First-principles data

With r²SCAN+U, we obtain for BaV4O9 (barium vanadium oxide) (P2/c, monoclinic) an incompressibility of 89 GPa. Experimentally, FeCrO3 (alloy, R-3c) has a band gap of 1.67 eV (diffuse reflectance at room temperature). With r²SCAN+U, we obtain for FeCrO3 (iron chromium oxide) (R3c, rhombohedral) a calculated Eg^dir of 2.21 eV. Calculations on calcite-type ScBO3 with G0W0@r²SCAN, with spin-orbit coupling where it matters, at 300 K yield a p-type DOS effective mass md* at the G₀W₀ level of 14.57 mₑ. Calculations on the (111) surface of La4IrO7 (C2/m) with r2SCAN yield a surface energy per unit area of 0.9 J/m2. Calculations on Ca3Lu2Ta2Mo3O20 (C2/c, monoclinic) with MPB, on r²SCAN with the gap of HSE06 yield a lower wavelength bound of a waveguide's anomalous-dispersion regime of 595 nm. With Boltzmann equation in r²SCAN+rVV10, we obtain for MnHfSi2Se6 (R3, rhombohedral) (temperature: 300) (remark: without scattering by spins) an average κL at room temperature (BTE, r2SCAN) of 3.05 W/m-K, a minimum over directions of the lattice thermal conductivity (LTC) at room temperature using r²SCAN with a dispersion correction of 1.21 W/m-K and a κL,max/κL,min at room temperature (r2SCAN, BTE) of 3.29. Calculations on La2GeI2 (R-3m) (temperature: 900, bands: hse06, carriers: electrons, doping: 19) with phonons at Γ and the response to a field (r²SCAN+D4) yield a total (electronic + ionic) dielectric constant passed to AMSET of 24.8 and an effective polar optical phonon energy ħω_po of 21 meV. With r2SCAN, we obtain for NiZnGa2 intermetallic (P42/mnm, tetragonal) an intermediate-to-maximum principal plasma frequency ratio of 0.68, a solar absorption efficiency of a flat surface of 38 %, a luminous transmittance in daylight (10 nm film) of 16 %, a plasmonic FOM (−Re ε/Im ε) at 532 nm of 0.29, a spectral reflectance at 532 nm of 61 % and a reflectance difference between polarizations at 532 nm of 5 points. Calculations on CaY3Te4 (calcium yttrium telluride) (Pm-3m, cubic) with r²SCAN+rVV10 yield a magnetic moment of 0.0 μB/atom. Experiment gives Y2Si2O7 (C2/m) a thermal conductivity of 5.4 W/(m K) (295 K). Calculations on Y2Si2O7 (P21/m) (temperature: 300) with HSE06 yield a κL along the highest-κL direction (BTE, HSE06, 300 K) of 7.17 W/m-K, a directionally averaged lattice thermal conductivity κL of the isotopically pure crystal at room temperature from the HSE06 phonon BTE of 6.77 W/m-K, a four-phonon scattering fraction for heat-carrying phonons at room temperature (BTE, HSE06) of 3.8 %, a mean free path above which phonons carry half of the heat at room temperature (Boltzmann transport, HSE06) of 49.3 nm, an a-axis lattice thermal conductivity at room temperature (BTE, HSE06) of 6.52 W/m-K and a κ_lat along the b axis at room temperature from the phonon Boltzmann equation in HSE06 of 7.17 W/m-K. Calculations on LiCa4GaAs4 (lithium calcium gallium arsenide) (P21, monoclinic) with HSE06 yield a calculated E_gap of 1.7 eV. With r2SCAN, we obtain for the WB6O12 (02-21) surface (R-3, rhombohedral) a surface energy per unit area of 0.4 J/m2. Calculations on Fr2Si4O9 (P-1, triclinic) with r2SCAN yield a V/N of 19 A^3/atom. Calculations on Mg2Rh2B (magnesium rhodium boride) (Immm, orthorhombic) with r2SCAN yield a magnetic moment of 0.0 μB/atom. With phonons at Γ and the response to a field (r²SCAN+rVV10), we obtain for Ag2GeTe3 (Cmc21, orthorhombic) (temperature: 600, bands: hse06, carriers: holes, doping: 19) a total (electronic + ionic) dielectric constant passed to AMSET of 15.6 and an effective polar optical phonon energy ħω_po of 17 meV. With r2SCAN, we obtain for Mg2MoO4 (magnesium molybdenum oxide) (Fd-3m, cubic) a ΔHf of -2.4 eV atom⁻¹.